formula & symmetry & case & functional & remark & result & experimental value \\
\hline
indium(II) telluride (InTe) & R3m & -4.5% biaxial strain in the (0001) plane & HSE06+D3(BJ) & - & theoretical smallest direct gap 1.918 eV; energy relative to the unstrained cell 32.76 meV/atom; mean in-plane stress, positive in tension -3.755 GPa & unstrained InTe (tetragonal TlSe-type, I4/mcm): band gap = 0.4 eV (77 K, scanning tunnelling spectroscopy) \\
MgCd2Se3 & Cc & - & r²SCAN & - & static dielectric constant 8.7 & - \\
Na2SnF6 & P-31m & - & r²SCAN+D3(BJ)-ATM & - & static dielectric constant 4.7 & - \\
B$_{3}$P$_{2}$Sb & Imm2 & - & r²SCAN & - & volume 13.5 Å³/atom & - \\
Ga3PBi2 & P3m1 & - & SCAN & - & density of states within about 0.2 eV of the Fermi level 0.126 states/eV per atom & - \\
CsCaP & P4/nmm & -0.5% biaxial strain in the (001) plane & GGA-PBEsol & without LO-TO splitting & highest zone-center phonon 246 cm-1 & - \\
Cu2PS4 & I-42m & +2.4% biaxial strain in the (001) plane, other dimensions held & SevenNet-l3i5 (machine-learned potential) & - & lowest optical phonon at the zone centre (negative if imaginary) 68.49 cm⁻¹ & - \\
Hf$_{2}$ZrTiS$_{4}$Se$_{4}$ & P1 & - & r²SCAN+rVV10 & doubtful & electron effective mass 0.59 m_e & - \\
Ta2Nb2CN & P3m1 & - & r²SCAN & - & lowest optical phonon at the zone centre (negative if imaginary) 73.13 cm⁻¹ & - \\
SrPdZn4 & F-43m & on the lattice of SrPdAu4 & r²SCAN & - & mean distance to the nearest neighbour 2.878 Å; mean distance from the Zn site to its 6 nearest neighbours 2.771 Å & - \\
Ge$_{2}$NiCl$_{6}$ & P-3 & - & HSEsol & - & magnetic moment 0.22 μB/atom & - \\
white tin (elemental tin) & - & - & HSE12s & without LO-TO splitting & highest zone-center phonon 127 cm-1 & highest zone-centre phonon = 132.5 cm⁻¹ (β-Sn, Γ5 mode, neutron scattering) \\
Ta$_{2}$MoCB$_{2}$ & Pm & - & GGA-PBEsol & - & density of states within about 0.2 eV of the Fermi level 0.364 states/eV per atom; shear modulus (Hill average) 161.7 GPa; Young's modulus (Hill average) 407.2 GPa; Drude plasma energy (mean over directions) 3.171 eV; resistivity times mean free path, ρλ (mean over directions) 19.29 10⁻¹⁶ Ω m²; Poisson's ratio (Hill average) 0.259 & - \\
Hg$_{2}$Zn$_{4}$S$_{5}$Se & R3m & -1% biaxial strain in the (0001) plane & HSE & - & theoretical smallest direct gap 1.513 eV; energy relative to the unstrained cell 1.661 meV/atom; mean in-plane stress, positive in tension -1.203 GPa & - \\
AgIn$_{2}$PSe$_{2}$ & I-4m2 & +1% biaxial strain in the (001) plane & HSE & - & lattice constant a 4.246 Å; lattice constant c 18.36 Å; density 5.281 g/cm³; mean distance to the nearest neighbour 2.600 Å; shortest distance from P to its first shell of neighbours 2.564 Å; longest distance from P to its first shell of neighbours 2.564 Å & - \\
lutetium orthotantalate (LuTaO$_{4}$) & I4$_{1}$/a & - & DD-r²SCANH & - & theoretical band gap 6.95 eV & - \\